Calculated properties

Compound  Space group  Case  Theory  Remark  Result  observed
Dy2PdGeO6  Imma  -  r2SCAN  4f levels left out  theoretical bandgap 1.5 eV  -
Cu3NiO6  P-3m1  -  r²SCAN+U  -  enthalpy of formation -0.7 eV/atom  -
orthorhombic Be₂Sc₃O₂N₃  Cmc2₁  -  r2SCAN  -  theoretical bandgap 0.8 eV  -
tetragonal Ca₂YP  P4mm  -  r2SCAN  the magnetic order is undecided  net magnetic moment μ 0.1 μB/atom  -
hexagonal BaMg₂In₂N₄  P6₃/mmc  -  r2SCAN  -  V/N 15 Å^3/atom  -
tetragonal Cu₂FeAlSe₄  I-42m  -  r2SCAN  -  volumetric mass density 5.09 g/cm³; energy relative to competing phases 37 meV/atom; atomisation energy per atom 3.81 eV/atom  -
triclinic Na₄MoSe₅  P-1  -  r2SCAN  -  enthalpy of formation -0.9 eV/atom  -
tetragonal CdIn₂GeAs₄  I-42m  -  r²SCAN+rVV10, at 300 K with vibrations  -  V(300 K) from r2SCAN with phonon contributions 26.67 Å^3/atom  -
SrBr2  P42/mnm  -  diffusion Monte Carlo on cohesion (with LDA's fixed nodes, against r²SCAN)  -  cohesive energy correction ΔE_coh from diffusion quantum Monte Carlo 0.06 eV/atom  -
monoclinic TcNi₂B₂  C2/m  -  r2SCAN  -  volumetric mass density 8.61 g/cm³; energy relative to competing phases 52 meV/atom; atomisation energy per atom 5.88 eV/atom; density of states at the Fermi level 0.47 per eV per atom  -
monoclinic Cu₂RhO₂F  C2/m  -  r2SCAN  the magnetic order is undecided  largest atom-resolved magnetic moment 0.23 μB; magnetization 0.02 T; modulus of the electron spin polarization P(E_F) 72 %; ferromagnetic stabilization energy relative to the lowest competing magnetic order 4 meV per magnetic atom  -
GeSiH2  P213  (100) surface  r2SCAN  -  surface energy 0.8 J m⁻²  -
hexagonal MnFe₃Rh₄O₁₂  P-6m2  -  r²SCAN+U  -  V/N 11 Å^3/atom  -
LiGaSn2P4  I-4  (001) surface  r2SCAN  -  surface energy 0.8 J m⁻²  -
monoclinic In₂HfO₅  C2/c  -  r2SCAN  -  enthalpy of formation -2.5 eV/atom  -
orthorhombic FeNi₂Ge₃  Pnma  -  PBEsol  -  net magnetic moment μ 0.0 μB/atom  -
Cs2KNiF6  I4/mmm  -  r²SCAN+U  -  volumetric mass density 4.46 g/cm³; energy relative to competing phases -26 meV/atom  -
monoclinic Sc₂Co₃Si₅  C2/c  -  r2SCAN  -  V/N 14 Å^3/atom  -
triclinic La₂ZnRhSe₆  P1  nonmagnetic calculation  r²SCAN+rVV10  -  theoretical smallest valence-to-conduction band separation at the same k-point 0.24 eV  -
monoclinic PtIn₂Se₅  C2/m  -  r²SCAN+rVV10  -  enthalpy of formation -0.5 eV/atom  -
InF3  R-3c  -  r2SCAN  -  V/N 15 Å^3/atom  volume 15.19 Å³/atom (diffraction)
hexagonal TaCoB  P-62m  -  r2SCAN  -  bulk elastic modulus 286 GPa  -
orthorhombic SrCu₂F₆  Pmn2₁  -  r2SCAN  -  enthalpy of formation -2.6 eV/atom  -
triclinic CuMoO₃  P-1  -  r2SCAN  -  net magnetic moment μ 0.0 μB/atom  -
rhombohedral FeAlCr₂O₆  R3  -  r²SCAN+U  -  net magnetic moment μ 0.0 μB/atom  -
trigonal InSiPS₂  P3m1  -  r²SCAN+rVV10  -  theoretical smallest valence-to-conduction band separation at the same k-point 1.95 eV  -
monoclinic Fe₁₈O₂₅(OH)₄  C2  -  r²SCAN+U+rVV10  -  net magnetic moment μ 0.0 μB/atom  -
monoclinic Sr₄Sb₂O₉  P2₁/c  start: r²SCAN  GW (G0W0 from r²SCAN)  -  theoretical bandgap 4.0 eV  -
calcite-type iron(III) borate  -  -  r²SCAN+U  -  bulk elastic modulus 196 GPa  bulk modulus 200.1 GPa (rhombohedral calcite-type, low-pressure high-spin, single crystal, 298 K, single-crystal XRD)
Sc3AsSe6  P63/mcm  -  r²SCAN+rVV10  -  V/N 25 Å^3/atom  -
PdB3  P1  -  r2SCAN  -  volumetric mass density 6.18 g/cm³; energy relative to competing phases 55 meV/atom; atomisation energy per atom 5.72 eV/atom; density of states at the Fermi level 0.12 per eV per atom  -
1T-vanadium(IV) selenide  P-3m1  -  r²SCAN+rVV10  the magnetic order is undecided  net magnetic moment μ 0.4 μB/atom  -